DFT results

1. Ba2CaMg6Sb6 in No. 162: PET-OMat-S (machine-learned potential) formation energy -0.73 eV per atom
2. AlBAsSb in Pmm2: DFT (r2SCAN) lattice constant a 3.810 Å, lattice constant b 3.859 Å, lattice constant c 5.668 Å, density 4.672 g/cm³, mean distance to the nearest neighbour 2.299 Å, shortest distance from As to its first shell of neighbours 2.224 Å
3. ZrTaTi2Ge2 in P4mm: DFT (r2SCAN) lowest optical phonon at the zone centre (negative if imaginary) 103.3 cm⁻¹
4. BaN2Ti in No. 122: r²SCAN+SOC volume 17.0 Å³ per atom
5. Ba2LaSbO6 in C2/m: DFT (PBEsol) (remark: doubtful) hole mass (harmonic mean over directions) 8.459 m_e
6. ScNi6P4 in P-6m2: DFT (LDA) density of states within about 0.4 eV of the Fermi level 0.541 states/eV per atom
7. β-gallium oxide in No. 12, ε_biax = -2.4% in the (100) plane: WC computed band gap 2.27 eV [measured: unstrained Ga2O3 (C2/m): band gap = 4.8 eV]
8. AlCu2S3SeTl in No. 1: PBEsol0+SOC volume 20.4 Å³ per atom
9. MgCd3SSe3 in R3m, +1% biaxial strain in the (0001) plane: DFT (PBEsol) energy relative to the unstrained cell 1.453 meV/atom, mean in-plane stress, positive in tension 0.866 GPa
10. ordered Ba0.5Sr0.5SO3 in No. 148: HISS lowest optical phonon at the zone centre (negative if imaginary) 44.57 cm⁻¹
11. Al4NbRu5 in No. 123: DFT (r2SCAN) density 8.468 g/cm³, mean distance to the nearest neighbour 2.603 Å, lattice constant a 3.045 Å, lattice constant c 14.94 Å, mean distance from the Nb site to its 14 nearest neighbours 2.832 Å
12. BeLiO4V in No. 82, +2.25% (100) biaxial strain, out-of-plane dimension fixed: hybrid DFT (HSE06) computed band gap 5.23 eV
13. ordered Hf0.5Zr0.5CrMo in No. 44: DFT (PBEsol) formation energy -0.09 eV per atom
14. PbSeTe4Zn4 in No. 160, constrained to the CdZn4SeTe4 lattice: hybrid DFT (HSE06) computed smallest direct gap 1.475 eV
15. ordered Ga0.8Al0.2As0.6Sb0.4 in No. 160, ε_biax = +1.2% in the (10-10) plane: hybrid DFT (HSE06) computed smallest direct gap 0.224 eV, energy relative to the unstrained cell 3.359 meV/atom, mean in-plane stress, positive in tension 1.698 GPa
16. Rb2LiBi in Cmcm, -2% biaxial strain in the (001) plane: DFT (PBEsol) lowest optical phonon at the zone centre (negative if imaginary) 38.26 cm⁻¹
17. YRhZn in Cmcm: PET-OMAD-S (machine-learned potential) bulk modulus 107 GPa
18. nickel germanide (NiGe) in No. 198: PET-OMAD-S (machine-learned potential) volume 12.6 Å³ per atom [measured: NiGe (Pnma): volume = 13.40 Å³/atom (diffraction)]
19. VPd2Au in Fmmm: BLYP (remark: doubtful: it includes the strain energy of another functional's geometry) formation energy -0.10 eV per atom
20. Pd3Pt6ScY2 in No. 12, ε_biax = +0.75% in the (010) plane: DFT (PBEsol) (remark: without LO-TO splitting) highest zone-center phonon frequency 219 cm⁻¹
21. Cs2PbSe2O8 in R-3m: DFT (PBEsol) volume 17.7 Å³ per atom
22. GaMg2Ru in No. 194: vdW-DF2 formation energy -0.25 eV per atom
23. stannite Cu2GeHgS4 in No. 121: HSE12s+SOC volume 20.2 Å³ per atom [measured: volume = 19.84 Å³/atom (diffraction)]
24. Br3Cs2Rb in No. 164: mBEEF mean electron effective mass 0.42 electron masses